Calculated properties

* Ac4NiMn3O12 (R-3): HSE06 total magnetic moment per atom 0.65 μB per atom
* SmOsSi3 (I4mm, No. 107): PBE K_0 126 GPa
* CsRb2As (Fm-3m, No. 225): AFQMC on cohesion (against r2SCAN) AFQMC correction to the cohesive energy 0.04 eV/atom
* Li2Nb3Tc3Te6 (P-6, No. 174): r2SCAN+rVV10 calculated band gap E_g 0.49 eV
* Al3RhO6 (R3, No. 146): DD-r2SCANH with spin-orbit coupling smallest vertical gap relative to the band gap E_g, both from DD-r2SCANH 0.01 eV
* Eu2Ir2HgSn3 (Cm): r²SCAN ΔH_f -0.57 eV/atom
* TlReO4 (P4/nbm, No. 125): r²SCAN V/N 18.5 Å3/atom [lab value: TlReO4 (P21/c): volume 18.22 Å³/atom (diffraction)]
* Ta2O5 (I4_1/amd, No. 141), temperature: 1200: PET-MAD corrected by r2SCAN, by classical dynamics at 300 K α_L(300 K) from MD with a DFT-corrected MLIP 1.3 ppm/K
* Nb2CS2 (R-3m): r2SCAN+rVV10 crystallographic density D_x 5.44 g/cm³, cohesive energy per atom 6.53 eV/atom, density of states at the Fermi level 0.31 per eV per atom
* NiAs-type CoSb (P63/mmc): PBE V/N 16.9 Å3/atom [lab value: volume 17.03 Å³/atom (diffraction)]
* Zn2Te3O8 (C2/c, No. 15): HSE06 under pressure (with r2SCAN's cells and pressures) HSE06 volume deformation potential of the minimum direct band gap 0.02 eV
* La2CCl2 (R-3m): r2SCAN+D4 total magnetic moment per atom 0.00 μB per atom
* LiMgIrSb (F-43m, No. 216): r²SCAN K_0 112 GPa
* VFe2B2 (P-4m2, No. 115): r²SCAN (remark: the magnetic order is undecided) largest local moment 2.84 μB, volume magnetization μ_0M 0.00 T, spin polarization ratio at the Fermi energy (absolute value) 0.0 %, min(E_non-FM) − E_FM 0.0 meV per magnetic atom
* TlTiCl3 (C2/c): r2SCAN+U+rVV10 ΔH_f -1.60 eV/atom
* Co5O8 (R-3m, No. 166): r2SCAN+U largest local moment 2.36 μB, volume magnetization μ_0M 0.00 T, min(E_non-FM) − E_FM -25 meV per magnetic atom
* K2Cu3InS4 (C222, No. 21): PBE ΔH_f -0.61 eV/atom
* LiNbO3-type NiTiO3: r2SCAN+U ΔH_f -2.47 eV/atom [lab value: NiTiO3 (R-3): formation enthalpy -1202.4 kJ/mol (298 K)]
* MnSiO4 (C2/m, No. 12): r2SCAN+U crystallographic density D_x 3.94 g/cm³, E_hull (compound itself excluded from the hull) 129 meV per atom
* Y2S3 (Fddd, No. 70): r²SCAN calculated band gap E_g 2.18 eV [lab value: Y2S3 (monoclinic, P21/m): band gap 2.58 eV]
* TiB2 (Cmmm, No. 65): r²SCAN K_0 266 GPa [lab value: TiB2 (P6/mmm): bulk modulus 246 GPa (ceramic, average over several tests, plate impact tests)]
* DyAgS2 (R-3m): vdW-DF3-opt2 V/N 20.9 Å3/atom
* Yb6Ni3Al7O24 (I-43d, No. 220): r²SCAN calculated band gap E_g 0.77 eV
* ThCr2Si2-type BaRu2As2 (I4/mmm): r²SCAN K_0 85 GPa
* TaRuSi (Ima2, No. 46): r²SCAN crystallographic density D_x 11.82 g/cm³, E_hull (compound itself excluded from the hull) 28 meV per atom, cohesive energy per atom 6.99 eV/atom, density of states at the Fermi level 0.59 per eV per atom
* Rb2Sn2O3 (R-3m): derived from G0W0 with the Wannier-Mott model (from r2SCAN) calculated absolute deviation of the optical gap from 3.9 eV 1.46 eV
* Eu2ZnH4Cl2 (P3, No. 143): r²SCAN largest local moment 6.79 μB, volume magnetization μ_0M 1.04 T, min(E_non-FM) − E_FM 1 meV per magnetic atom
* SrZrN2 (R-3m, No. 166), treated as non-magnetic: r²SCAN calculated lowest direct bandgap 1.13 eV
* Sr2FeWO6 (C2/m, No. 12): r2SCAN+U largest local moment 3.45 μB, volume magnetization μ_0M 0.00 T, min(E_non-FM) − E_FM -11 meV per magnetic atom [lab value: Sr2FeWO6 (P21/c): ordered moment 3.86 μB (for Fe, 10 K, neutron powder diffraction)]
* Ba3Nb4O13 (I4/mmm): r²SCAN crystallographic density D_x 5.84 g/cm³, E_hull (compound itself excluded from the hull) 103 meV per atom, cohesive energy per atom 6.49 eV/atom
* NaLuTe2 (R-3m, No. 166): PBE shear modulus G 19.2 GPa, Young's modulus 48 GPa
* CdCN2 (R-3m, No. 166): r²SCAN ΔH_f -0.02 eV/atom